Simulation summary

formula & space group & case & theory & remark & result & lab value \\
\hline
eta2-CuAl & - & substitutional Au impurity at the Cu site (site 3 of 3), substituted fraction x = 1/15 & AM05 & - & electronic density of states near the Fermi level (within about 0.4 eV) 0.184 states/eV per atom & - \\
AlGa$_3$Ti$_4$ & Pmmm & - & PBE & - & electronic density of states near the Fermi level (within about 0.4 eV) 0.739 states/eV per atom & - \\
alpha-tin(II) oxide & P4/nmm & 2D sheet, 2L & PBE+D3(BJ) & - & calculated band gap 1.00 eV & SnO (P4/nmm): optical gap = 4.2 eV (nanostructure, 1 layer, electron energy-loss onset) \\
NiPd$_2$IrGe$_2$ & P2$_1$/m & neutral antisite Ir on the Pd sublattice (7-fold site), 24 atoms/cell & PBE & - & electronic density of states near the Fermi level (within about 0.4 eV) 0.475 states/eV per atom & - \\
Fe2CoNi5 & Pmmm & Al substituting for Fe, 1 in 8 & r2SCAN & doubtful: it includes the strain energy of another functional's geometry & substitutional energy -0.88 eV & - \\
beta-cobalt metal & - & - & PBEsol & - & elastic tensor component C$_{44}$ 157.9 GPa; largest single-site spin moment (m$_{max}$) 1.604 μ_B; Poisson's ratio from the Hill-averaged bulk and shear moduli 0.295; aggregate compressional wave velocity V$_P$ 6.335 km/s; speed of sound (shear waves, polycrystal) 3.414 km/s; Debye temperature from elastic wave velocities 520.4 K & C44 = 92 GPa (298 K), Poisson's ratio = 0.337 (β (fcc), 298 K), Debye temperature = 410 K (cubic); Co (P63/mmc): longitudinal speed of sound = 5.88 km/s (293 K), transverse speed of sound = 3000 m/s; Co (cubic close-packed (fcc), nanocrystalline, Fm-3m): ordered moment = 1.8 μB (film, 21.6 nm, for Co, 300 K, SQUID magnetometry) \\
AlIn2Ga2Sb5 & P1 & - & SevenNet-l3i5 (machine-learned potential) & - & Voigt–Reuss–Hill shear modulus 15.78 GPa; modulus of elasticity (Hill average) 41.21 GPa; frequency of the highest optical mode at Γ in the computed cell 261.6 1/cm; mixing enthalpy with respect to C2 In$_3$Ga$_2$Sb$_5$ and C2 Al$_3$Ga$_2$Sb$_5$ 0.698 meV/atom; Poisson's ratio from the Hill-averaged bulk and shear moduli 0.306; empirical Vickers hardness estimate 2.383 GPa & - \\
MoTaN$_2$ & P$\bar{3}$m1 & - & PBEsol & - & length of lattice vector a 2.867 Å; unit-cell edge length c 5.739 Å & - \\
Si2N2O & Cmc21 & Al substituting for Si, 1 in 12 & r2SCAN & - & largest single-site spin moment (m$_{max}$) 0.121 μ_B & - \\
GeBi$_2$Te$_4$ & R3m & neutral Te vacancy defect (next to 3 Bi and 3 Ge), 28-atom supercell, elemental reference states & LDA & doubtful: it includes the strain energy of another functional's geometry & formation enthalpy 1.90 eV & - \\
CdPb$_5$Te$_6$ & P$\bar{1}$ & neutral Pb vacancy defect (site 1 of 3), 24 atoms/cell & PBE & - & average outward relaxation of the first-neighbor shell around the defect -0.025 Å; largest host-atom relaxation distance 0.238 Å & - \\
ZnGeCS & I2$_1$2$_1$2$_1$ & substitutional Se impurity at the S site, substituted fraction x = 1/8 & SevenNet-l3i5 (machine-learned potential) & - & substitutional energy 0.49 eV & - \\
PdIn$_2$Cu$_3$Ag$_3$Co$_3$ & P3m1 & - & PBEsol & - & formation energy per atom 0.19 eV per atom & - \\
HfBaO$_2$ & R3m & (11$\bar{2}$0) slab, 7.3 Å thick layer & LDA & - & calculated band gap 0.00 eV & - \\
NbYSe$_4$ & P2/m & substitutional W impurity at the Nb site, substituted fraction x = 1/4 & PET-MAD-S 1.6 (machine-learned potential) & doubtful: it includes the strain energy of another functional's geometry & substitutional energy 2.18 eV & - \\
AlCl3 (aluminium chloride) & - & neutral antisite aluminum on the chlorine sublattice in a sheet, 32-atom cell & PBEsol & doubtful & electron affinity χ 3.34 eV & - \\
Cu$_2$SrO$_3$ & Cmmm & (100) slab, 3.9 Å thick layer & PBEsol & - & surface energy σ 0.99 J/m² & - \\
Cd$_2$AsCl & P3m1 & (11$\bar{2}$0) slab, 9.0 Å thick layer & PW91 & doubtful: it includes the strain energy of another functional's geometry & surface energy σ 0.10 J/m² & - \\
In$_2$SeS & R3m & - & HSE06@PBE & - & calculated lowest direct band-gap energy E$_{dir}$ 1.133 eV & - \\
cubic barium metastannate & - & substitutional In impurity at the Sn site, substituted fraction x = 1/8 & PBE & doubtful: it includes the strain energy of another functional's geometry & substitutional energy 1.15 eV & - \\
Mg2CdO3 & Immm & (010) surface, 8.9 Å film & HSE06@PBE & - & calculated lowest direct band-gap energy E$_{dir}$ 3.361 eV & - \\
Al$_4$GaAs$_5$ & Imm2 & - & PBE & - & average volume per atom 23.6 Å³/atom & - \\
CdHgS2 & P3m1 & As substituting for S (next to 1 Cd and 3 Hg), 1 in 18 & PW91 & - & calculated ε(lowest unoccupied) − ε(highest occupied) 0.000 eV & - \\
BaSrPb2O6 & Imm2 & - & LDA & - & calculated band gap 0.42 eV & - \\
rhombohedral Sb2Se3 & R-3m & - & r2SCAN+rVV10 & doubtful: it includes the strain energy of another functional's geometry & formation energy per atom -0.27 eV per atom & Sb2Se3 (orthorhombic, Pnma): formation enthalpy = -127.6 kJ/mol (298 K) \\
PdPtSTe & R3m & sheet, 1 layer & r2SCAN+D3(BJ) & - & average nearest-neighbor distance 2.460 Å; z$_{max}$ − z$_{min}$ of the atomic positions 3.786 Å; length of lattice vector a 3.786 Å & - \\
baddeleyite-type hafnium(IV) oxide & - & substitutional Zr impurity at the Hf site, dopant: Zr, 12.5% & PBEsol & - & length of lattice vector a 5.084 Å; b 5.165 Å; unit-cell edge length c 5.251 Å; mean dopant-site bond length (CN = 7) 2.148 Å; atomic volume change ΔΩ/Ω$_0$ 0.385 % & - \\
Al$_5$GaAsP$_5$ & Pmm2 & neutral antisite P on the Al sublattice (next to 4 P), 24 atoms/cell & HSE06 & - & calculated widest band gap in the vicinity of the Fermi level 0.808 eV; calculated ε(lowest unoccupied) − ε(highest occupied) 0.155 eV; largest single-site spin moment (m$_{max}$) 0.000 μ_B & - \\
Rh2CoNi2Al5 & C2/m & (100) surface, 11.7 Å film & PBEsol & - & surface energy σ 2.03 J/m² & - \\
TiGeSi & C2/c & (001) surface, 4.4 Å film & PBE & - & surface energy σ 1.52 J/m² & - \\
MgSiO$_3$ (magnesium metasilicate) & C2/m & (001) slab, 5.6 Å thick layer & r2SCAN & - & electron affinity χ 3.06 eV & - \\
HgCdSTe & R3m & substitutional I impurity at the S site, substituted fraction x = 1/7 & PET-MAD-S 1.6 (machine-learned potential) & - & substitutional energy -0.34 eV & - \\